DFT results

wurtzite InSb, biaxially strained by +1% in the (11-20) plane; SCAN; computed bandgap energy 0.00 eV [experiment: unstrained InSb (ZnS type, F-43m): band gap = 0.17 eV (298 K)]
AgPt3 (space group Pm-3m), in the unit cell of Pt3Sn; LAK; electronic DOS in a window of about ±0.2 eV centered on the Fermi energy 0.959 states/eV per atom; average v_F 3.987 10⁵ m/s
InB5N6 (space group R32); PBE+D3(BJ); D_calc 3.510 g/cm3; mean nearest-neighbour (NN) spacing 1.517 Å; cell parameter a 4.648 Å; cell length c 19.19 Å; average In-site bond length (3 nearest neighbors) 1.937 Å
BSb (space group F-43m); DFT (PBEsol); volume per atom 17.8 Å³ per atom
Al6TaTi (space group Cmmm), ε_biax = +3% in the (010) plane, all other strains zero; r2SCAN meta-GGA; mean nearest-neighbour (NN) spacing 2.784 Å; smallest first-neighbour distance of titanium 2.784 Å; longest Ti bond length in the first coordination shell 2.906 Å
AlBaSi (space group P-6m2), biaxially strained by -1% in the (0001) plane; DFT (PBEsol); volume per atom 26.5 Å³ per atom
K2Sn2AsSb (space group P3m1), +2% uniaxial strain along [1-100], other dimensions held; HSE06 hybrid DFT (remark: doubtful: the step to a band edge, which was taken from another method's bands, may not hold here); computed minimum direct energy gap 0.536 eV
IrAg (space group R-3m); DFT-LDA; electronic DOS in a window of about ±0.2 eV centered on the Fermi energy 1.255 states/eV per atom; average v_F 3.502 10⁵ m/s; maximum local spin moment 0.000 μ_B
Pt2MoSi3 (space group Pmc21), [100] axis strained uniaxially by +2%; DFT (PBEsol); volume per atom 14.6 Å³ per atom [experiment: unstrained Pt2MoSi3 (Pmc21): volume = 14.57 Å³/atom (293 K, diffraction)]
Sn6LaCa (space group P4/mmm); DFT (PBEsol); E_form -0.56 eV atom⁻¹
MnAu2SiO4 (space group Pc); PBE+U; volume per atom 15.7 Å³ per atom
NbYO4 (space group P2/c), biaxially strained by +1% in the (010) plane; RPBE; volume per atom 12.9 Å³ per atom [experiment: unstrained NbYO4 (C2/c): volume = 12.36 Å³/atom (diffraction)]
Al2B4N5P (space group Cm), at 1.5 GPa; r2SCAN meta-GGA; electronic DOS in a window of about ±0.4 eV centered on the Fermi energy 0.082 states/eV per atom
bronze-phase TiO2, under uniaxial strain of +3.6% in the [001] direction, other dimensions fixed; DFT (PBE) (remark: doubtful); directional harmonic mean hole mass ⟨1/m_h*⟩⁻¹ 3.889 m₀ [experiment: unstrained TiO2 (anatase, I41/amd): hole mass = 0.8 m_e (298 K)]
Zr7Nb2 (space group P-6m2); DFT (PBE); volume per atom 21.9 Å³ per atom
MoSeTe (space group P-6m2), biaxially strained by -2% in the (0001) plane; GW (G0W0@PBE) (remark: doubtful); computed bandgap energy 0.87 eV
hcp Mg (space group P63/mmc), at 8 GPa; r2SCAN meta-GGA (remark: doubtful); average v_F 9.022 10⁵ m/s
ordered K0.5Li0.5S (space group P63/mmc); DFT (PBEsol); E_form -0.79 eV atom⁻¹
Y2BeP2S (space group P-6m2); SevenNet-0 (machine-learned potential) (remark: without LO-TO splitting); top zone-centre optical mode 806 cm^-1
O3-CoLiO2, [0001] axis strained uniaxially by +3%; r2SCANh; computed bandgap energy 3.34 eV
VTaN2 (space group P4/mmm); DFT-LDA; electronic DOS in a window of about ±0.2 eV centered on the Fermi energy 0.780 states/eV per atom; near-E_F spin polarization 10.54 %; maximum local spin moment 0.342 μ_B
Ru2Ta (space group Fd-3m); r2SCAN meta-GGA; electronic DOS in a window of about ±0.2 eV centered on the Fermi energy 1.144 states/eV per atom
ordered Ga0.25Al0.75N (space group P-43m), 4 GPa; DFT (PBEsol); volume per atom 10.5 Å³ per atom
In4NPAs2 (space group R3m); DFT (PBEsol); D_calc 5.638 g/cm3; mean nearest-neighbour (NN) spacing 2.434 Å; cell parameter a 4.067 Å; cell length c 40.35 Å; average In-site bond length (first coordination sphere) 2.504 Å
FeMnC2O6 (space group R-3), ε_biax = +3% in the (0001) plane, all other strains zero; DFT (PBE) (remark: doubtful); E_strain 16.10 meV per atom
WVO5 (space group Amm2); DFT-LDA; D_calc 6.139 g/cm3; mean nearest-neighbour (NN) spacing 1.854 Å; cell parameter a 3.703 Å; cell parameter along the b axis 3.736 Å; cell length c 12.31 Å; average V-site bond length (5 nearest neighbors) 1.873 Å
NbCrC2 (space group R-3m); DFT (PBE); cell parameter a 3.102 Å; cell length c 14.47 Å; D_calc 6.979 g/cm3; mean nearest-neighbour (NN) spacing 2.135 Å
MoW2O9 (space group Cmmm); DFT (PBE); volume per atom 15.3 Å³ per atom
Al3AsSb2 (space group P3m1); r2SCAN+rVV10; E_form -0.31 eV atom⁻¹
Al4TeSe2S (space group P3m1), +1.5% biaxial strain in the (0001) plane; PBE+D3(BJ); frequency of the lowest Γ-point optical mode (negative values denote imaginary frequencies) 23.37 cm^-1; direction-averaged optical dielectric constant 7.084; orientationally averaged refractive index in the long-wavelength limit 2.662
CdPd5As (space group P4/mmm), [001] axis strained uniaxially by -2.25%; DFT (PBEsol); electronic DOS in a window of about ±0.2 eV centered on the Fermi energy 0.376 states/eV per atom
Na10EuCd12 (space group I-43m); PBE+U; net magnetic moment μ 0.31 μB/atom